Simulation summary

r2SCAN+U gives NiFeHfO5 (space group Pbam) an average volume per atom of 10.1 Å^3/atom.

Experiment gives GeO2 (P42/mnm) a volume of 9.23 Å³/atom (diffraction). HSE06 predicts that germanium(IV) oxide (space group No. 14) has an average volume per atom of 9.1 Å^3/atom.

r2SCAN+rVV10 gives Cu4AlP2 (space group No. 156) an average volume per atom of 14.8 Å^3/atom.

r2SCAN+rVV10 predicts that Zn2GaO3(NO3) (space group P21/c) has an average volume per atom of 11.6 Å^3/atom.

r2SCAN+rVV10 gives MoNi2ZnP3 (space group Pm) an average volume per atom of 13.4 Å^3/atom.

r2SCAN gives Zr2CuSi (space group No. 62) an average volume per atom of 17.5 Å^3/atom.

r2SCAN gives GeN (space group No. 36) an average volume per atom of 14.9 Å^3/atom.

HSE06 gives KNiO2 (space group No. 92) an average volume per atom of 15.4 Å^3/atom.

r2SCAN gives Y2PtO5 (space group C2/m) an average volume per atom of 13.4 Å^3/atom.

r2SCAN predicts that Ti3W4B8 (space group No. 71) has an average volume per atom of 10.0 Å^3/atom.

Measurements on P2O5 (Pnma) find a volume of 11.50 Å³/atom (233 K, diffraction). r2SCAN predicts that phosphoric anhydride (space group No. 5) has an average volume per atom of 12.4 Å^3/atom.

r2SCAN gives Sc3Rh4TiTe4 (space group P-43m) an average volume per atom of 20.4 Å^3/atom.